Hf<sub>2</sub>NbTa<sub>2</sub>C<sub>5</sub> [Imm2] by PET-MAD-S 1.6 (machine-learned potential) → polycrystalline shear modulus in the Voigt-Reuss-Hill approximation 158.3 GPa, polycrystalline Young's modulus (Hill) 390.9 GPa, highest Gamma-point phonon wavenumber of the calculated cell 620.7 1/cm, Poisson's ratio from the Hill-averaged bulk and shear moduli 0.234, longitudinal acoustic velocity (polycrystalline average) 6.051 km/s, shear sound speed (polycrystalline) 3.564 km/s
Mg<sub>2</sub>TiSnO<sub>6</sub> [R3] by MACE-MPA-0+D3(BJ) (machine-learned potential) → polycrystalline shear modulus in the Voigt-Reuss-Hill approximation 79.00 GPa, polycrystalline Young's modulus (Hill) 203.4 GPa, stiffness matrix element C11 298.0 GPa, stiffness matrix element C12 130.4 GPa, stiffness matrix element C13 89.81 GPa, stiffness matrix element C33 235.6 GPa
ordered Ta<sub>0.75</sub>Nb<sub>0.25</sub> [Fm-3m] by PET-OMAD-S (machine-learned potential) → polycrystalline shear modulus in the Voigt-Reuss-Hill approximation 22.97 GPa, polycrystalline Young's modulus (Hill) 65.93 GPa, highest Gamma-point phonon wavenumber of the calculated cell 183.1 1/cm, mixing enthalpy (reference states: Ta and Nb, both in space group Im-3m) 3.872 meV per atom, Poisson's ratio from the Hill-averaged bulk and shear moduli 0.435, longitudinal acoustic velocity (polycrystalline average) 3.650 km/s
ordered Sc<sub>0.75</sub>Al<sub>0.25</sub>N [Pm-3m] by RPBE → polycrystalline shear modulus in the Voigt-Reuss-Hill approximation 149.8 GPa, polycrystalline Young's modulus (Hill) 356.6 GPa, energy relative to the composition-weighted average of ScN and AlN in their Fm-3m forms 126.0 meV per atom, Poisson's ratio from the Hill-averaged bulk and shear moduli 0.190, longitudinal acoustic velocity (polycrystalline average) 9.825 km/s, shear sound speed (polycrystalline) 6.075 km/s
Ag2BrCl [P4/mmm] by DFT (LDA) → polycrystalline shear modulus in the Voigt-Reuss-Hill approximation 9.93 GPa, polycrystalline Young's modulus (Hill) 28.29 GPa, Poisson's ratio from the Hill-averaged bulk and shear moduli 0.424, longitudinal acoustic velocity (polycrystalline average) 3.391 km/s, shear sound speed (polycrystalline) 1.230 km/s, Debye temperature Θ<sub>D</sub> from the average sound velocity 150.9 K
ScIn<sub>3</sub>Al<sub>2</sub>N<sub>6</sub> [Cm] by PET-OMat-S (machine-learned potential) → polycrystalline shear modulus in the Voigt-Reuss-Hill approximation 63.86 GPa, polycrystalline Young's modulus (Hill) 166.4 GPa, highest Gamma-point phonon wavenumber of the calculated cell 693.5 1/cm, Poisson's ratio from the Hill-averaged bulk and shear moduli 0.303, longitudinal acoustic velocity (polycrystalline average) 6.549 km/s, shear sound speed (polycrystalline) 3.483 km/s
zinc-blende GaAs [F-43m] by DFT-r2SCAN → polycrystalline shear modulus in the Voigt-Reuss-Hill approximation 47.10 GPa, polycrystalline Young's modulus (Hill) 116.6 GPa, stiffness matrix element C11 118.6 GPa, stiffness matrix element C12 52.09 GPa, stiffness matrix element C44 59.47 GPa, Poisson's ratio from the Hill-averaged bulk and shear moduli 0.238; vs observed: shear modulus = 46.6 GPa, Young's modulus = 116 GPa, C11 = 118.8 GPa (zinc blende), C12 = 56.6 GPa (zincblende), C44 = 59.4 GPa (at room temperature, on a single crystal), Poisson's ratio = 0.24
YAl3N4 [Cmmm] by DFT-PBEsol → polycrystalline shear modulus in the Voigt-Reuss-Hill approximation 148.2 GPa, polycrystalline Young's modulus (Hill) 363.6 GPa, Poisson's ratio from the Hill-averaged bulk and shear moduli 0.226, longitudinal acoustic velocity (polycrystalline average) 9.421 km/s, shear sound speed (polycrystalline) 5.604 km/s, Debye temperature Θ<sub>D</sub> from the average sound velocity 859.4 K
GaAlSb2 [Cm] by DFT-PBE → polycrystalline shear modulus in the Voigt-Reuss-Hill approximation 28.59 GPa, polycrystalline Young's modulus (Hill) 71.28 GPa, Poisson's ratio from the Hill-averaged bulk and shear moduli 0.246, longitudinal acoustic velocity (polycrystalline average) 4.252 km/s, shear sound speed (polycrystalline) 2.467 km/s, Debye temperature Θ<sub>D</sub> from the average sound velocity 262.1 K
Mg<sub>6</sub>Te<sub>5</sub>Se [P31m] by PET-OMat-S (machine-learned potential) → polycrystalline shear modulus in the Voigt-Reuss-Hill approximation 12.89 GPa, polycrystalline Young's modulus (Hill) 34.63 GPa, stiffness matrix element C11 55.53 GPa, stiffness matrix element C12 30.68 GPa, stiffness matrix element C13 24.60 GPa, stiffness matrix element C33 59.50 GPa
ZnCd<sub>2</sub>Hg<sub>3</sub>S<sub>3</sub>Te<sub>3</sub> [Cm] by PET-OMat-S (machine-learned potential) → polycrystalline shear modulus in the Voigt-Reuss-Hill approximation 15.09 GPa, polycrystalline Young's modulus (Hill) 40.28 GPa, highest Gamma-point phonon wavenumber of the calculated cell 268.9 1/cm, energy relative to the composition-weighted average of CdHgSTe and ZnHgSTe in their R3m forms -0.338 meV per atom, Poisson's ratio from the Hill-averaged bulk and shear moduli 0.335, longitudinal acoustic velocity (polycrystalline average) 3.118 km/s
Al6Co2Ni [P-31m] by MEAM (force field) (remark: doubtful: it relaxed to a cell whose proportions differ from the given one's by over 8%) → polycrystalline shear modulus in the Voigt-Reuss-Hill approximation 39.20 GPa, polycrystalline Young's modulus (Hill) 106.0 GPa, highest Gamma-point phonon wavenumber of the calculated cell 406.0 1/cm, energy relative to the composition-weighted average of Al<sub>2</sub>Ni and Al<sub>2</sub>Co in their P-3m1 forms 21.43 meV per atom, Poisson's ratio from the Hill-averaged bulk and shear moduli 0.352, longitudinal acoustic velocity (polycrystalline average) 6.239 km/s
ordered Zn<sub>0.5</sub>Cd<sub>0.5</sub>SnO<sub>3</sub> [Cm] by MACE-MPA-0 (machine-learned potential) → polycrystalline shear modulus in the Voigt-Reuss-Hill approximation 54.02 GPa, polycrystalline Young's modulus (Hill) 137.2 GPa, highest Gamma-point phonon wavenumber of the calculated cell 668.0 1/cm, Poisson's ratio from the Hill-averaged bulk and shear moduli 0.270, longitudinal acoustic velocity (polycrystalline average) 5.239 km/s, shear sound speed (polycrystalline) 2.940 km/s
Ta<sub>3</sub>V<sub>3</sub>B<sub>4</sub> [P2/m] by PET-OMAD-S (machine-learned potential) → polycrystalline shear modulus in the Voigt-Reuss-Hill approximation 174.3 GPa, polycrystalline Young's modulus (Hill) 422.1 GPa, Poisson's ratio from the Hill-averaged bulk and shear moduli 0.211
ordered Si<sub>0.75</sub>Ge<sub>0.25</sub> [P-4m2] by DFT-PBEsol → polycrystalline shear modulus in the Voigt-Reuss-Hill approximation 59.05 GPa, polycrystalline Young's modulus (Hill) 144.6 GPa, mixing enthalpy (reference states: Si and Ge, both in space group Fd-3m) 9.242 meV per atom, Poisson's ratio from the Hill-averaged bulk and shear moduli 0.225, longitudinal acoustic velocity (polycrystalline average) 7.256 km/s, shear sound speed (polycrystalline) 4.325 km/s
CdHg3Se4 [P-43m] by Stillinger-Weber (force field) → polycrystalline shear modulus in the Voigt-Reuss-Hill approximation 21.59 GPa, polycrystalline Young's modulus (Hill) 56.91 GPa, energy relative to the composition-weighted average of HgSe and CdSe in their F-43m forms 0.059 meV per atom, Poisson's ratio from the Hill-averaged bulk and shear moduli 0.318, longitudinal acoustic velocity (polycrystalline average) 3.256 km/s, shear sound speed (polycrystalline) 1.683 km/s